First-principles data

As measured, SrF2 (Fm-3m) has a volume of 16.26 Å³/atom (diffraction). Calculations on cubic SrF₂ (Fm3̄m) with PBEsol yield a volume per atom of 15.9 Å³/atom.
With PBE, we obtain for rhombohedral Al₂CuAg (R3m) (+2% (112̄0) biaxial strain) a DOS near E_F (about ±0.2 eV) of 0.301 states/eV per atom, a strain energy of 6.298 meV per atom and a half-trace of the in-plane stress tensor (compression negative) of 3.061 GPa.
Experiment gives Mn0.50Zn0.50 (alloy, β1, CsCl type, Pm-3m) an ordered moment of 3.4 μB (for Mn, canted, total Mn moment, neutron diffraction). With r2SCAN, we obtain for cubic ZnMn (Pm3̄m) a DOS near E_F (about ±0.2 eV) of 0.473 states/eV per atom, a ⟨v_F⟩ of 6.378 10⁵ m/s, a spin polarisation near the Fermi level of -41.28 % and a largest single-site spin moment (m_max) of 3.876 μB.
In experiments on Al2GaN3 (alloy, P63mc), the band gap is 4.87 eV (film, optical transmittance and reflectance). Calculations on trigonal Al₂GaN₃ (P3m1) (+3% (0001) biaxial strain) with GW (G0W0 from LDA) yield a calculated band gap E_g of 3.84 eV.